r2SCAN run on InRhCoSc (#216) finished: volume = 15.9 Å³ per atom
r2SCAN run on Pb2InAuCa4 (#166) finished: volume = 27.9 Å³ per atom
r2SCAN run on Ag2Rh2Ba7 (#2) finished: volume = 38.6 Å³ per atom
r2SCAN run on Y2NiSe (Cmcm) finished: volume = 22.2 Å³ per atom
r2SCAN run on Ir3La3Si2 (#62) finished: volume = 21.7 Å³ per atom
r2SCAN run on Ni2Mg (#194) finished: volume = 12.8 Å³ per atom
r2SCAN run on MnTaHf (#107) finished: volume = 16.5 Å³ per atom
r2SCAN+rVV10 run on C11H10N2O3 (#2) finished: volume = 9.2 Å³ per atom
r2SCAN+rVV10 run on PaSr2CsS5 (#71) finished: volume = 30.5 Å³ per atom
r2SCAN+rVV10 run on PtOsLa4Br2 (#10) finished: volume = 29.7 Å³ per atom
r2SCAN run on V5TlS8 (#8) finished: volume = 18.3 Å³ per atom [experiment: V5TlS8 (C2): volume = 17.02 Å³/atom (diffraction)]
r2SCAN run on La5AgIn4 (P4/mmm) finished: volume = 30.3 Å³ per atom
r2SCAN run on OsInBaO6 (#149) finished: volume = 15.9 Å³ per atom
r2SCAN run on Al5Ga2 (#15) finished: volume = 16.6 Å³ per atom
r2SCAN run on AgAu6Ga2 (Amm2) finished: volume = 17.5 Å³ per atom
r2SCAN+U+rVV10 run on V2AgBr8 (#12) finished: volume = 31.0 Å³ per atom